Simulation summary

We ran r²SCAN on GaNiMgO$_{4}$ (space group Imma) (+1% biaxial strain in the (100) plane) and found that its density of electronic states g(E) within roughly 0.4 eV on either side of the Fermi level is 0.141 states/eV per atom, its spin polarisation in the vicinity of the Fermi level is 99.42 %, its largest on-site spin moment is 0.912 Bohr magnetons, its elastic strain energy is 2.086 meV per atom and its mean in-plane stress σ$_{∥}$ (positive = tensile) is 3.620 GPa. When CuW$_{4}$MoTa$_{6}$ (space group Imm2) is calculated with r²SCAN, the density of electronic states g(E) within roughly 0.4 eV on either side of the Fermi level is 0.723 states/eV per atom. We ran rVV10 on selenium (Se) (space group Cmme) (at 1.5 GPa) and found that its density of electronic states g(E) within roughly 0.4 eV on either side of the Fermi level is 0.215 states/eV per atom. We ran HSE on Fe$_{2}$Mn$_{7}$O$_{6}$ (space group C2/m) (remark: doubtful: the run may have ended in a false, metastable or unconverged electronic or spin state) and found that its density of electronic states g(E) within roughly 0.4 eV on either side of the Fermi level is 0.136 states/eV per atom, its spin polarisation in the vicinity of the Fermi level is -37.77 % and its largest on-site spin moment is 4.063 Bohr magnetons. When Ni$_{6}$Co$_{2}$FeMn$_{3}$ (space group Pmm2) (+1% biaxial strain in the (001) plane) is calculated with HISS, the density of electronic states g(E) within roughly 0.4 eV on either side of the Fermi level is 0.395 states/eV per atom, the spin polarisation in the vicinity of the Fermi level is -57.25 % and the largest on-site spin moment is 3.915 Bohr magnetons. We ran HSE on Ru$_{2}$NbTa$_{3}$ (space group Pm) and found that its density of electronic states g(E) within roughly 0.4 eV on either side of the Fermi level is 0.619 states/eV per atom. When SnSc$_{6}$GeS$_{4}$ (space group C2/m) (-2% uniaxial strain along [010]) is calculated with r²SCAN, the density of electronic states g(E) within roughly 0.4 eV on either side of the Fermi level is 0.503 states/eV per atom, the elastic strain energy is 2.606 meV per atom and the longitudinal stress in uniaxial tension (+) or compression (−) is -2.019 GPa. We ran r²SCAN+SOC on Ni$_{2}$Ru$_{4}$Lu$_{5}$Y (space group I4/mmm) (at 1.5 GPa) and found that its density of electronic states g(E) within roughly 0.4 eV on either side of the Fermi level is 0.496 states/eV per atom. When SnGeGa$_{4}$Se$_{8}$ (space group R3m) (on the lattice of SnGeIn4Se8) is calculated with GGA-PBEsol, the density of electronic states g(E) within roughly 0.4 eV on either side of the Fermi level is 0.383 states/eV per atom. When Y$_{5}$Ge$_{2}$O$_{12}$ (space group C2/m) is calculated with r²SCAN, the density of electronic states g(E) within roughly 0.4 eV on either side of the Fermi level is 0.643 states/eV per atom. We ran DFT-LDA on NbMoSe4 (space group P-3m1) (-3% uniaxial strain along [11-20]) and found that its density of electronic states g(E) within roughly 0.4 eV on either side of the Fermi level is 0.410 states/eV per atom. We ran r²SCAN on scandium bismuthide (ScBi) (space group R-3m) (on the lattice of AmBi) and found that its density of electronic states g(E) within roughly 0.4 eV on either side of the Fermi level is 0.224 states/eV per atom. We ran HSE on La6Bi3PS2 (space group C2/m) and found that its density of electronic states g(E) within roughly 0.4 eV on either side of the Fermi level is 0.315 states/eV per atom. When Fe7Pt9 (space group I4/mmm) is calculated with GGA-PBEsol (remark: not the ground state), the density of electronic states g(E) within roughly 0.4 eV on either side of the Fermi level is 1.429 states/eV per atom, the spin polarisation in the vicinity of the Fermi level is -13.77 % and the largest on-site spin moment is 2.863 Bohr magnetons. When TaTi3SiC2 (space group Cmcm) is calculated with WC, the density of electronic states g(E) within roughly 0.4 eV on either side of the Fermi level is 0.417 states/eV per atom. When SiTe2 (space group Pa-3) is calculated with HSE, the density of electronic states g(E) within roughly 0.4 eV on either side of the Fermi level is 0.484 states/eV per atom. When TaZrSrBaO$_{6}$ (space group P4/nmm) (+2.25% shear strain between [001] and [110]) is calculated with r²SCAN-L, the density of electronic states g(E) within roughly 0.4 eV on either side of the Fermi level is 0.203 states/eV per atom. We ran GGA-PBEsol on Fe$_{2}$Na$_{2}$OSe$_{2}$ (space group I4/mmm) (spins 90° spiral) and found that its density of electronic states g(E) within roughly 0.4 eV on either side of the Fermi level is 0.593 states/eV per atom, its largest on-site spin moment is 3.240 Bohr magnetons and its total energy with respect to the ferromagnetically initialised state is -7.572 meV per Fe atom. Experimentally, Fe2Na2OSe2 (I4/mmm) has an ordered moment of 3 μB (powder, for Fe, 57Fe Mössbauer hyperfine field extrapolated to 0 K). We ran r²SCAN on In$_{4}$Cu$_{3}$Ni$_{5}$ (space group P3m1) (at 16 GPa) and found that its density of electronic states g(E) within roughly 0.4 eV on either side of the Fermi level is 0.473 states/eV per atom. When Mo3VSe3Te5 (space group P3m1) (at 6 GPa) is calculated with HSE, the density of electronic states g(E) within roughly 0.4 eV on either side of the Fermi level is 0.051 states/eV per atom, the spin polarisation in the vicinity of the Fermi level is 31.11 % and the largest on-site spin moment is 1.302 Bohr magnetons. When BaTa3O8 (space group P21/m) is calculated with BEEF-vdW, the density of electronic states g(E) within roughly 0.4 eV on either side of the Fermi level is 0.257 states/eV per atom. We ran GGA-PBEsol on Sn$_{2}$Cr (space group I4/mcm) and found that its density of electronic states g(E) within roughly 0.4 eV on either side of the Fermi level is 0.793 states/eV per atom. When CdNi$_{8}$Ca$_{3}$ (space group R3m) (at 5 GPa) is calculated with r²SCAN, the density of electronic states g(E) within roughly 0.4 eV on either side of the Fermi level is 0.825 states/eV per atom. We ran optB88-vdW on Ni$_{12}$PtFe$_{3}$ (space group P4/mmm) and found that its density of electronic states g(E) within roughly 0.4 eV on either side of the Fermi level is 1.071 states/eV per atom, its spin polarisation in the vicinity of the Fermi level is -50.50 % and its largest on-site spin moment is 2.834 Bohr magnetons.